{"formula": "Ti4AuZn", "sg": "C2/m", "xc": "GGA-PBEsol", "heat of formation [eV/atom]": -0.28}
{"formula": "YB₂C₂", "sg": "P4/mbm", "xc": "r²SCAN", "lattice parameter a [Å]": 5.333, "c-axis lattice parameter [Å]": 3.588, "ρ [g/cm3]": 4.378, "mean NN distance [Å]": 1.752, "average distance from Y to its 16 nearest neighbors [Å]": 2.713, "experimental value": "a = 5.351, c = 3.561 Å (powder X-ray diffraction)"}
{"formula": "alpha-gallia", "sg": "R3̄c", "case": "(0001) facet, 9.0-Å-thick slab", "xc": "GGA-PBE", "ionization potential [eV]": 6.97}
{"formula": "ordered Sc₀.₇₅Al₀.₂₅N", "sg": "R3̄m", "case": "(112̄0) facet, 4.7-Å-thick slab", "xc": "GGA-PBE", "electron affinity χ [eV]": 3.35}
{"formula": "LuOF (lutetium oxyfluoride)", "sg": "R3̄m", "case": "(0001) facet, 12.4-Å-thick slab", "xc": "GGA-PBEsol", "surface energy γ [J m-2]": 1.15}
{"formula": "InGaAlP3", "sg": "Cm", "xc": "GGA-PBE", "remark": "without LO-TO splitting", "highest phonon wavenumber at q = 0 (without LO–TO splitting) [cm^-1]": 412}
{"formula": "FeB-type hafnium monosilicide", "case": "(001) facet, 5.2-Å-thick slab", "xc": "GGA-PBE", "mean NN distance [Å]": 2.564, "slab thickness between the outermost nuclei [Å]": 4.256, "minimum nearest-neighbour distance [Å]": 2.421}
{"formula": "thallium yttrium sulfide TlYS₂", "sg": "R3̄m", "case": "(112̄0) facet, 7.9-Å-thick slab", "xc": "r²SCAN", "mean NN distance [Å]": 2.741, "slab thickness between the outermost nuclei [Å]": 6.072, "minimum nearest-neighbour distance [Å]": 2.588}
{"formula": "Pt-Co-Al compound PtCoAl", "sg": "I4mm", "case": "(100) facet, 6.9-Å-thick slab", "xc": "MACE-MPA-0 (machine-learned potential)", "surface energy γ [J m-2]": 1.74}
{"formula": "Bi₂Te₃ (bismuth(III) telluride)", "sg": "R3̄m", "case": "2D sheet, thickness 1 layer", "xc": "LDA", "ionization potential [eV]": 5.59, "experimental value": "Bi2Te3 (R-3m): ionisation energy = 5.3 eV (photoemission threshold)"}
{"formula": "6H-zinc(II) sulfide", "sg": "P6₃mc", "case": "copper-for-zinc substitution (site 2 of 3), on 1 of 18 sublattice sites", "xc": "PBE+D3(BJ)", "remark": "doubtful", "M_tot per cell [μ_B]": 0.121, "max. atomic spin moment m_s [μ_B]": 0.041}
{"formula": "lanthanum nickel silicide LaNiSi", "sg": "I4₁md", "case": "(110) facet, 4.4-Å-thick slab", "xc": "LDA", "density of states within about 0.2 eV of the Fermi energy [states/eV per atom]": 0.877}
{"formula": "hafnium vanadium titanium silicide Hf₂VTiSi₄", "sg": "Pm", "case": "molybdenum-for-vanadium substitution, on 1 of 4 sublattice sites", "xc": "r²SCAN", "density of states within about 0.4 eV of the Fermi energy [states/eV per atom]": 0.438}
{"formula": "zinc-blende ZnSe", "xc": "GGA-PBE", "volume per atom [Å^3/atom]": 23.6, "experimental value": "volume = 22.76 Å³/atom (diffraction)"}
{"formula": "In₂Al₃P₂As₃", "sg": "R3m", "xc": "PBE+D3(BJ)", "hole effective mass (harmonic mean over directions) [m₀]": 0.203}
{"formula": "iridium platinum germanide IrPtGe₂", "sg": "Pmn2₁", "case": "(100) facet, 7.4-Å-thick slab", "xc": "r²SCAN", "density of states within about 0.4 eV of the Fermi energy [states/eV per atom]": 0.477}
{"formula": "hcp yttrium", "case": "(112̄0) facet, 7.2-Å-thick slab", "xc": "rev-vdW-DF2", "density of states within about 0.2 eV of the Fermi energy [states/eV per atom]": 1.863}
{"formula": "W₂Mo₂S₇Te", "sg": "P3m1", "case": "neutral vacant molybdenum site (site 1 of 2), 36 atoms per supercell", "xc": "rVV10", "calculated widest band gap in the vicinity of the Fermi level [eV]": 0.344, "calculated E_LUMO − E_HOMO [eV]": 0.344}
{"formula": "CoRhAl2", "sg": "P4/mmm", "case": "(110) surface, 10.4 Å film", "xc": "optB88-vdW", "density of states within about 0.2 eV of the Fermi energy [states/eV per atom]": 0.532, "spin polarization P close to the Fermi level [%]": -3.74, "max. atomic spin moment m_s [μ_B]": 0.150}
{"formula": "yttrium scandium indium nitride YScInN₃", "sg": "Imm2", "xc": "GGA-PBEsol", "hole effective mass (harmonic mean over directions) [m₀]": 0.626}
{"formula": "ordered Sn₀.₅Ge₀.₅", "sg": "Pmma", "case": "(001) facet, H-passivated thin film, t = 6.2 Å", "xc": "LDA", "surface formation energy with respect to the bulk and H₂ molecules [J m-2]": 0.514}
{"formula": "Ag₁₀P₂S₈ICl₃", "sg": "Cm", "xc": "PET-MAD-S 1.6 (machine-learned potential)", "compression modulus [GPa]": 47}
{"formula": "orthorhombic indium monosulfide", "xc": "GW (G₀W₀@PBE)", "calculated energy band gap [eV]": 1.55, "experimental value": "band gap = 2.07 eV (β, orthorhombic, indirect)"}
{"formula": "strontium calcium fluoride SrCa₂F₆", "sg": "P3̄m1", "case": "(101̄0) facet, 6.8-Å-thick slab", "xc": "HSE06@PBE", "electron affinity χ [eV]": 1.32}